DFT results

Calculations on NiLaSb (P63/mmc) with r²SCAN yield an average volume per atom of 23.8 A^3/atom.
Calculations on WTiN2 (P-6m2) with r²SCAN yield an average volume per atom of 9.9 A^3/atom.
With r²SCAN+rVV10, we obtain for Na3Bi3Se4S2 (P-3m1) an average volume per atom of 25.3 A^3/atom.
With r²SCAN, we obtain for Zr4Cu4In3Sn (P-43m) an average volume per atom of 19.9 A^3/atom.
Calculations on Mg3B2O6 (Pnnm) with r²SCAN yield an average volume per atom of 9.3 A^3/atom. When Mg3B2O6 (Pnnm) is measured, the volume is 9.29 Å³/atom (diffraction).
With r²SCAN, we obtain for AlZr4C3 (P63/mmc) an average volume per atom of 15.3 A^3/atom.
With r²SCAN, we obtain for Al5Tc3B (Cmcm) an average volume per atom of 13.2 A^3/atom.
Calculations on NbSeO3F3 (R-3) with r²SCAN+rVV10 yield an average volume per atom of 14.1 A^3/atom.